Computed values

1. Al₉Pd₂Sr (I4₁/amd, no. 141): r2SCAN meta-GGA volumetric mass density 4.33 g/cm3, E_hull (compound itself excluded from the hull) 22 meV atom⁻¹, crystal binding energy relative to isolated atoms 3.96 eV per atom, electronic DOS g(E_F) 0.39 per eV per atom
2. La2SnS5 (Pbam): r2SCAN+rVV10 total magnetic moment per atom 0.0 Bohr magnetons per atom
3. Bi₄Cs₂Se₇ (P2₁/m, no. 11): r2SCAN+rVV10 bulk modulus B_0 32 GPa
4. MoLa₂O₆ (I-42m, no. 121): r2SCAN meta-GGA volume per atom 17 Å^3/atom [measured: volume = 14.85 Å³/atom (diffraction)]
5. Cd₈Mg₈O₁₅Se (P1, no. 1): r2SCANh E_f -1.9 eV per atom
6. Bi₂TeO₆ (Cmce, no. 64): HSE06+D3 volume per atom 13 Å^3/atom
7. ScNH₃Cl₃ (P-1, no. 2): HSE06 hybrid DFT calculated E_g^dir 5.43 eV
8. HfBeTe (P4/nmm, no. 129): r2SCAN meta-GGA total magnetic moment per atom 0.0 Bohr magnetons per atom